Calculated properties

| Crystal | Symmetry | System | Functional | Remark | Result | experimental value |
|---|---|---|---|---|---|---|
| Mn3SeO6 | R-3 | - | PBE | - | electronic density of states near the Fermi level (within about 0.4 eV) 0.290 states/eV per atom; spin polarisation of the electronic states near the Fermi level 99.64 %; highest spin magnetic moment among all atomic sites 3.972 Bohr magnetons | - |
| hexagonal lanthanum cerium bromide (LaCeBr6) | P-6, hexagonal | +1% [11-20] uniaxial strain | PBE | - | highest spin magnetic moment among all atomic sites 0.957 Bohr magnetons; E(ε) − E(0) 0.138 meV atom⁻¹; stress along the uniaxial loading direction (positive for tension) 0.186 GPa | - |
| trigonal AlB2P3 | P-3m1, trigonal | - | PBE+D3 | - | electronic density of states near the Fermi level (within about 0.4 eV) 0.238 states/eV per atom | - |
| ordered InSe0.5S0.5 | - | sheet, under an in-plane biaxial strain of +2% | WC | - | calculated lowest direct bandgap 1.269 eV | - |
| HfSnS2Se2 | P3m1 | -0.75% uniaxial strain along [11-20] | rVV10 | - | frequency of the lowest Γ-point optical mode (negative values denote imaginary frequencies) 18.98 cm^-1 | - |
| stishovite (silicon dioxide) | P4_2/mnm, tetragonal | - | HSE06@PBE | - | calculated VBM–CBM gap 7.51 eV | optical gap = 8.75 eV (single crystal, 290 K, optical absorption threshold) |
| cubic Fe2RuPb intermetallic | Fm-3m, cubic | - | AM05 | - | electronic density of states near the Fermi level (within about 0.2 eV) 1.172 states/eV per atom; average band velocity magnitude at E_F 2.918 10⁵ m/s; spin polarisation of the electronic states near the Fermi level -52.53 %; highest spin magnetic moment among all atomic sites 2.379 Bohr magnetons | - |
| Hf3ZrO8 | Amm2 | - | PBE | - | average volume per atom 11.4 A^3/atom | - |
| hexagonal VMnFe4 intermetallic | P6_3mc, hexagonal | - | PBEsol | doubtful | electronic density of states near the Fermi level (within about 0.4 eV) 1.361 states/eV per atom; spin polarisation of the electronic states near the Fermi level -6.86 %; highest spin magnetic moment among all atomic sites 2.943 Bohr magnetons | - |
| tetragonal Fe2Co3Ag3 intermetallic | P4mm, tetragonal | +0.75% [001] uniaxial strain | r2SCAN+rVV10 | - | calculated VBM–CBM gap 0.00 eV | - |
| hexagonal ordered WS1.5Se0.5 | P-6m2, hexagonal | P-6m2-ordered, unlike-pair fraction 20% | MACE-MPA-0+D3(BJ) (machine-learned potential) | - | formation energy per atom -0.85 eV per atom | - |
| rhombohedral LiCuFBr | R3m, rhombohedral | - | PBE | - | frequency of the lowest Γ-point optical mode (negative values denote imaginary frequencies) 48.09 cm^-1 | - |
| NiCuAl2 | R3m | - | PET-OMat-S (machine-learned potential) | without LO-TO splitting | maximum zone-center phonon frequency (no LO-TO splitting) 371 cm^-1 | - |
| orthorhombic hafnium platinum germanide (HfPtGe2) | Pmn2_1, orthorhombic | (001)-plane biaxial strain: +1% | PBE | - | electronic density of states near the Fermi level (within about 0.2 eV) 0.392 states/eV per atom; E(ε) − E(0) 1.687 meV atom⁻¹; average of the two in-plane principal stresses (tension taken as positive) 1.546 GPa | - |
| rhombohedral copper scandium chromium selenide (CuScCr2Se6) | R3, rhombohedral | - | PBEsol | - | formation energy per atom -0.68 eV per atom | - |
| Zn2SSe | P-4m2 | - | PBEsol | without LO-TO splitting | maximum zone-center phonon frequency (no LO-TO splitting) 286 cm^-1 | - |